Within DFT (PBEsol), In2PAs on Al3GaSb4 at −1.35% strain, cation first is found to have a magnitude of the barrier strain of 1.35 %.

Ac3Au2Si2 (space group Immm, #71) (compare: mixture) was studied in RPBE against the same mixture, where its RPBE energy relative to the mixture of competing phases equals 28 meV per atom.

Within our DFT code (PBE), the Pd-terminated Pd/Ir bilayer supported on Ru(0001) is found to have an ε_d of -2.20 eV, a lowest energy of exchange with the subsurface layer of 1.05 eV, a deviation of OH above the scaling line of 0.02 eV and an overpotential for ORR of 0.794 V.

Within DFT (PBEsol), ThTc2B2 (space group Fddd, #70) is found to have a crystallographic density D_x of 9.98 g/cm3 and a density of states at the Fermi level of 0.82 per eV per atom.

NdRhCuGe2 (space group I-4m2) was studied in r2SCAN meta-GGA (remark: 4f moments left out), where its magnetic moment per atom equals 0.00 μB/atom.

Within our DFT code (r²SCAN), Mg-doped CuGaO2 (10^18.5 cm⁻³) grown at 1100 °C with an anion share of 0.65 and a Cu share of 1 is found to have a log10 of the free hole concentration p in cm⁻³ of 20.13 and a supersaturation (μ − μ_sat) of -1.21 eV.

33.5 nm As-doped Si (3×10²⁰ cm⁻³) on B-doped Si (5×10¹⁸ cm⁻³) after annealing at 1250 °C for 0.0046 s with 5 times the interstitial concentration was studied in VASP (r²SCAN) with the Fermi model, where its dopant drive-in equals 8.24 nm, its R_sh equals 170 Ω/sq, its junction slope equals 1.68 nm/decade and its activated dopant concentration at the surface equals 22.2 10¹⁹ cm⁻³.

Within r²SCAN+rVV10, AgNbTe2 (space group P63mc) is found to have a heat of formation of -0.31 eV/atom.

Zn3(PO4)2 (trizinc diphosphate) (space group P2_1/c, #14) was studied in r2SCAN meta-GGA, where its average volume per atom equals 11.2 Å3/atom. In the lab, Zn3(PO4)2 (C2/c) shows a volume of 12.80 Å³/atom (diffraction).

Within DFT (PBE), CsTh2Te6 (space group Amm2) is found to have an average volume per atom of 39.3 Å3/atom.

Within r2SCAN meta-GGA, BaRh2 (space group P4332) is found to have a heat of formation of -0.20 eV/atom.

Within r²SCAN+rVV10, TaNbO2N2 (space group P-1) is found to have a magnetic moment per atom of 0.00 μB/atom.

Within VASP (PBEsol with hybrid band edges), Al-doped 4H-SiC (10^20.5 cm⁻³) grown at 2200 °C with an anion share of 1 is found to have a log10 of the free hole concentration p in cm⁻³ of 18.20, an acceptor ionization energy of 0.354 eV, a log10 of the compensating charge density in cm⁻³ of 18.59 and a supersaturation (μ − μ_sat) of 0.116 eV.

Within VASP (PBEsol), a solid solution of 35 mol% GaN in AlN, Mg-doped at a level of 10^15 cm⁻³, after growth at 1400 °C with anion share 1 is found to have an acceptor ionization energy of 0.240 eV.

Within r²SCAN+D4, YHS (space group P-6m2, #187) is found to have a crystallographic density D_x of 4.50 g/cm3.

Within r²SCAN+rVV10, Ba3RhO (space group Pnma, #62) is found to have a heat of formation of -1.24 eV/atom.